SrTl2 (P63/mmc): calculated and measured properties

Lattice constant c
- calculated, PBEsol: 8.116 Å
- expt.: 8.217 Å (powder, diffraction)

Volume
- calculated, PBEsol: 30.49 Å³/atom
- calculated, r²SCAN: 31.49 Å³/atom
- calculated, MACE-MPA-0 (machine-learned potential): 32.16 Å³/atom
- calculated, PET-OMat-S (machine-learned potential): 32.58 Å³/atom
- calculated, r2SCAN+rVV10: 30.65 Å³/atom
- calculated, optB86b-vdW: 31.27 Å³/atom
- calculated, PBE: 33.02 Å³/atom
- expt.: 30.53 Å³/atom (diffraction)

Lattice constant a
- calculated, PBEsol: 5.102 Å
- expt.: 5.074 Å (diffraction)